crystal & space group & system & experimental value & method & result \\
\hline
magnesium cadmium selenide (MgCd$_3$Se$_4$) & P-43m, No. 215 & - & - & r²SCAN & V/N 28.2 Å3/atom \\
YSc2N3 & C2/m & - & - & r²SCAN & V/N 12.5 Å3/atom \\
zirconium gallium aluminum carbide (ZrGa$_2$Al$_2$C$_4$) & P-3m1, No. 164 & - & - & r²SCAN & V/N 12.2 Å3/atom \\
barium platinum boride (BaPt$_6$B$_4$) & P-3m1, No. 164 & - & - & r²SCAN & V/N 16.0 Å3/atom \\
Tl$_4$TeSe$_5$ & P-1, No. 2 & - & - & r²SCAN+rVV10 & V/N 29.7 Å3/atom \\
tantalum vanadium carbide (Ta$_2$V$_2$C$_3$) & C2/m, No. 12 & - & - & revTPSS & calculated E$_g$ 0.00 eV \\
CaLa$_2$Bi$_2$ intermetallic & I4/mmm, No. 139 & - & - & r²SCAN & bulk elastic modulus 46 GPa \\
Sr4Al6O12Se & I-43m & - & - & r²SCAN & elastic shear modulus 35 GPa; Young's modulus E 92 GPa \\
Heusler Co2MnSb & Fm-3m & (110) surface & - & RPBE & E$_{ads}$(H) from RPBE -0.72 eV; E$_{ads}$(S) from RPBE -2.132 eV; ΔE_H* − ΔE_S* (RPBE) 1.41 eV \\
lanthanum dititanate (La$_2$Ti$_2$O$_7$) & P2$_1$, No. 4 & - & band gap = 4.05 eV (layered perovskite, powder, UV-Vis diffuse reflectance) & HSE & calculated smallest direct gap 4.47 eV \\
palladium aluminum silicide (Pd$_5$Al$_2$Si) & Pbam, No. 55 & - & - & DFT-LDA & elastic shear modulus 53 GPa; Young's modulus E 145 GPa \\
barium copper telluride (BaCu$_2$Te$_2$) & Pnma, No. 62 & - & - & the study of doping limits (r²SCAN+rVV10, against HSE06's band edges) & E$_C$ − E$_F$ at the n-type doping limit 1.05 eV; p-type Fermi-level pinning energy above the valence-band maximum -0.66 eV \\